r2SCAN+rVV10 shifted to the HSE06 gap gives Pu2LiCs3Se6 (C2/m) a calculated energy difference ΔE (absorption onset minus band gap) of 0.18 eV, a threshold energy for direct absorption of 10 per micrometer of 1.43 eV, a coefficient of direct absorption for 589 nm light of 22 per μm and an ideal solar cell efficiency for a 0.5 μm thick absorber with direct absorption only of 28.5 %. r2SCAN + spin-orbit coupling predicts that RhFe3Y2 (P63/mmc) has a spin magnetisation of 0.77 T. r2SCAN+U gives Pu3Rb2AsO12 (P-1) a nearest-neighbour bond length d(As–O) of 1.79 Å, a nearest-neighbour bond length d(Pu–O) of 1.90 Å and a nearest-neighbour bond length d(Rb–O) of 3.13 Å. r2SCAN+U predicts that Rh4Cu3BaO12 (Im-3) has a Fermi-level DOS projected onto Ba 5d orbitals (per eV per Ba atom) of 0.059, a Fermi-level DOS projected onto Cu 3d orbitals (per eV per Cu atom) of 0.051, a Fermi-level DOS projected onto Rh 4d orbitals (per eV per Rh atom) of 0.74 and a Fermi-level DOS projected onto O 2p orbitals (per eV per O atom) of 0.27. r2SCAN+rVV10 predicts that Ba3As4 (Fdd2) has an effective hole mass parallel to b of 0.82 mₑ, a mh* along a of 1.1 mₑ and a hole mass parallel to the c-axis of 1.3 mₑ. r2SCAN+rVV10 predicts that Ga2TlRbBr8 (R-3) has a Vzz at the Ga nucleus of -0.91 ×10²¹ V/m², an asymmetry parameter of the electric field gradient at Ga of 0.00, an absolute value of eQV_zz/h at the gallium nucleus of 3.76 MHz and a highest ν_NQR(Ga) of 1.88 MHz. r²SCAN predicts that Zn2Au3Mg2 (Cmmm) has a λ_dip (reflectance) of 690 nm and a reflectivity at the bottom of the spectral dip of 77 %. r²SCAN predicts that In2Ir2Co2MnTi (P-4m2) has an average atomic basin volume of titanium from Bader analysis of 9.4 Å^3, an average atomic basin volume of manganese from Bader analysis of 11.0 Å^3, an average atomic basin volume of cobalt from Bader analysis of 13.2 Å^3, an average atomic basin volume of iridium from Bader analysis of 21.5 Å^3 and an average atomic basin volume of indium from Bader analysis of 14.5 Å^3. r2SCAN+rVV10 gives C6H4N10S2Zn (C2/c) a V/N of 12.5 Å3/atom. As measured, it has a volume of 13.01 Å³/atom (173 K, diffraction). r2SCAN+rVV10 predicts that C16H12Cl2O4 (P-1) has a hole mass mh at 18 degrees from [1−10] of 9.1 mₑ, a hole mass mh at 24 degrees from [110] of 12 mₑ and a hole effective mass at 13° from the c axis of 32 mₑ. r2SCAN shifted to the HSE06 gap predicts that RbH2PO3 (P21/c) has an index of refraction along b at a wavelength of 589 nm of 1.51, a RI at 589 nm (vibration direction 18° from a) of 1.53 and a RI at 589 nm (31° from the c axis) of 1.56. r2SCAN+rVV10 predicts that Sr6TeS4 (Cmcm) has a ΔEf of -2.09 eV/atom. r²SCAN gives AlZnNi2 (P4/mmm) a stiffness matrix element C11 of 301 GPa, a stiffness matrix element C12 of 48.3 GPa, a stiffness matrix element C13 of 167 GPa, a stiffness matrix element C33 of 186 GPa, a stiffness matrix element C44 of 130 GPa and a stiffness matrix element C66 of 12.9 GPa. r²SCAN gives AlIrCe (Pnma) a ΔEf of -0.93 eV/atom. r²SCAN gives ZrIrCuIn (F-43m) a K0 of 167 GPa. r²SCAN gives Al2Cu2La (I4/mmm) an interband part of Im ε(ω) at a photon energy of 3 eV of 10 and an interband part of Im ε(ω) at a photon energy of 5 eV of 7.8.